Formula; Symmetry; System; Functional; Remark; Result; experiment
cation-ordered rock-salt trilithium niobate; -; S_O (next to 3 Li and 3 Nb), substituted fraction x = 1/16; CAM-B3LYP; -; "theoretical maximum gap around the Fermi energy 7.639 eV; theoretical energy separation between the highest filled and lowest empty states 7.639 eV"; -
Cd2OSe; I-42d; Bi substituting for Cd, 1 in 16; HSE06 hybrid DFT; -; "theoretical maximum gap around the Fermi energy 1.254 eV; theoretical energy separation between the highest filled and lowest empty states 0.000 eV"; -
ScBiS3; No. 11; -; HSE06 hybrid DFT; -; "theoretical maximum gap around the Fermi energy 1.957 eV; theoretical energy separation between the highest filled and lowest empty states 1.957 eV"; -
Ga2Al5PAs6; Cm; -; PBEsol+D3; -; "theoretical maximum gap around the Fermi energy 1.289 eV; theoretical energy separation between the highest filled and lowest empty states 1.289 eV"; -
K2SiAs2; No. 72; -; HSE06 hybrid DFT; -; "theoretical maximum gap around the Fermi energy 1.707 eV; theoretical energy separation between the highest filled and lowest empty states 1.707 eV"; -
FeOBr; P2/c; -; r2SCANh; -; "theoretical maximum gap around the Fermi energy 2.426 eV; theoretical energy separation between the highest filled and lowest empty states 2.426 eV; largest local magnetic moment (spin contribution) 3.962 μB"; -
CsBi2Br7; P-1; -; r2SCAN meta-GGA; -; "theoretical maximum gap around the Fermi energy 3.274 eV; theoretical energy separation between the highest filled and lowest empty states 3.274 eV"; -
Hf2ZrS4Se2; No. 156; Br_Se (next to 3 Hf), substituted fraction x = 1/8; DD-r2SCANH; doubtful; "theoretical maximum gap around the Fermi energy 1.014 eV; total magnetic moment per cell 0.500 μB; largest local magnetic moment (spin contribution) 0.078 μB"; -
GaAl2B3N6; No. 6; neutral B_Al (site 1 of 2), simulation box of 24 atoms; r2SCANh; -; "theoretical maximum gap around the Fermi energy 3.999 eV; theoretical energy separation between the highest filled and lowest empty states 3.999 eV"; -
Li2PdBr6; P-31m; neutral Li interstitial, 27-atom cell; HSE06+D3(BJ); -; "theoretical maximum gap around the Fermi energy 1.232 eV; theoretical energy separation between the highest filled and lowest empty states 0.000 eV; total magnetic moment per cell 1 μB; largest local magnetic moment (spin contribution) 0.206 μB"; -
ordered Mg0.25Cd0.25Zn0.5Se; No. 8; Sb_Se (next to 1 Cd, 1 Mg and 2 Zn), substituted fraction x = 1/16; GW (G0W0@r2SCAN); -; "theoretical maximum gap around the Fermi energy 1.063 eV; theoretical energy separation between the highest filled and lowest empty states 0.913 eV"; -
V2O5 (vanadia); No. 12; N_O (3-fold site), substituted fraction x = 1/20; r2SCAN meta-GGA; -; "theoretical maximum gap around the Fermi energy 1.591 eV; theoretical energy separation between the highest filled and lowest empty states 1.591 eV"; undoped V2O5 (Pmmn): band gap = 2.23 eV
wolframite-type scandium orthotantalate; No. 13; H_O (next to 2 Sc and 1 Ta), substituted fraction x = 1/16; r2SCAN meta-GGA; -; "theoretical maximum gap around the Fermi energy 3.680 eV; theoretical energy separation between the highest filled and lowest empty states 0.649 eV"; -
Mg2SiO4 (dimagnesium silicate); No. 164; Zn_Si, substituted fraction x = 1/6; r2SCAN+rVV10; -; "theoretical maximum gap around the Fermi energy 4.819 eV; theoretical energy separation between the highest filled and lowest empty states 0.618 eV"; undoped Mg2SiO4 (forsterite, Pnma): band gap = 7.8 eV
Engel's salt (KMgH9C2O10); -; neutral O_i, simulation box of 46 atoms; DD-r2SCANH; doubtful; theoretical maximum gap around the Fermi energy 7.617 eV; -
Rb2CdZnF6; Fm-3m; -; DFT-LDA; -; "theoretical maximum gap around the Fermi energy 3.100 eV; theoretical energy separation between the highest filled and lowest empty states 3.100 eV"; -
Ga6AlN7; No. 119; C_N (site 2 of 4), with 7.14% carbon; r2SCAN meta-GGA; doubtful: the moment doesn't fit the electron count, so bands are partly filled on this k-mesh; "theoretical maximum gap around the Fermi energy 1.859 eV; theoretical energy separation between the highest filled and lowest empty states 0.000 eV"; -
Na2MnSiSe4; No. 81; neutral Si_Mn (site 2 of 2), simulation box of 32 atoms; GW (G0W0@r2SCAN); -; "theoretical maximum gap around the Fermi energy 2.470 eV; theoretical energy separation between the highest filled and lowest empty states 2.470 eV"; -
Zn2Si3O8; No. 12; neutral V_O (next to 3 Si and 1 Zn), simulation box of 39 atoms; r2SCAN+rVV10; -; "theoretical maximum gap around the Fermi energy 3.528 eV; theoretical energy separation between the highest filled and lowest empty states 3.528 eV"; -
KLi2AcBi2; No. 164; -; MS-B86bl; -; "theoretical maximum gap around the Fermi energy 0.663 eV; theoretical energy separation between the highest filled and lowest empty states 0.663 eV"; -
Ba2LaTaO6; No. 12; P_O (4-fold site), substituted fraction x = 1/24; r2SCAN0; -; "theoretical maximum gap around the Fermi energy 3.060 eV; theoretical energy separation between the highest filled and lowest empty states 3.060 eV; total magnetic moment per cell 1 μB; largest local magnetic moment (spin contribution) 0.327 μB"; -
InSbGeTe4; R3m; neutral Sb vacancy, 28-atom cell; N12-SX; -; "theoretical maximum gap around the Fermi energy 0.465 eV; theoretical energy separation between the highest filled and lowest empty states 0.000 eV"; -
Li4HgP2; No. 166; Mg_Li (6-fold site), substituted fraction x = 1/16; r2SCAN meta-GGA; -; "theoretical maximum gap around the Fermi energy 0.534 eV; theoretical energy separation between the highest filled and lowest empty states 0.000 eV"; -
Mg3Cd3Se2Te4; No. 156; In_Cd (site 1 of 3), substituted fraction x = 1/9; HSE06 hybrid DFT; -; "theoretical maximum gap around the Fermi energy 1.138 eV; theoretical energy separation between the highest filled and lowest empty states 0.000 eV"; -
Mg2Zn5S7; No. 160; -; HSE06 hybrid DFT; -; "theoretical maximum gap around the Fermi energy 3.515 eV; theoretical energy separation between the highest filled and lowest empty states 3.515 eV"; -
Fr2ZnTe2; No. 15; Bi_Te, substituted fraction x = 1/12; HSE06 hybrid DFT; doubtful; theoretical maximum gap around the Fermi energy 1.020 eV; -
Se (elemental selenium); No. 152; Be_Se, with 5.56% beryllium; HSE12; -; "theoretical maximum gap around the Fermi energy 1.192 eV; theoretical energy separation between the highest filled and lowest empty states 1.192 eV"; undoped Se (P3121): band gap = 1.8 eV (0 K)
ordered Sn0.25Ge0.75Se2; No. 5; neutral V_Ge (site 1 of 2), simulation box of 36 atoms; DD-RSH-CAM; -; "theoretical maximum gap around the Fermi energy 1.888 eV; theoretical energy separation between the highest filled and lowest empty states 1.888 eV"; -
RbSO2H; No. 12; Ba_Rb (5-fold site), substituted fraction x = 1/8; DD-PBE0; -; "theoretical maximum gap around the Fermi energy 3.880 eV; theoretical energy separation between the highest filled and lowest empty states 3.880 eV; total magnetic moment per cell 1 μB; largest local magnetic moment (spin contribution) 0.385 μB"; -
Ga2Te5 (digallium pentatelluride); No. 87; Ta_Ga, substituted fraction x = 1/8; r2SCAN meta-GGA; -; "theoretical maximum gap around the Fermi energy 0.585 eV; theoretical energy separation between the highest filled and lowest empty states 0.206 eV"; Ga2Te5 (I4/m): smallest direct gap = 1.36 eV (film, optical absorption corrected for scattering)
Cd6S2Se3Te; No. 6; neutral S_Se (site 3 of 3), simulation box of 24 atoms; HSE06@PBE; -; "theoretical maximum gap around the Fermi energy 1.049 eV; theoretical energy separation between the highest filled and lowest empty states 1.049 eV"; -
ordered In0.6Ga0.4N; No. 44; neutral In_Ga, simulation box of 30 atoms; RS-DDH; -; "theoretical maximum gap around the Fermi energy 1.025 eV; theoretical energy separation between the highest filled and lowest empty states 1.025 eV"; -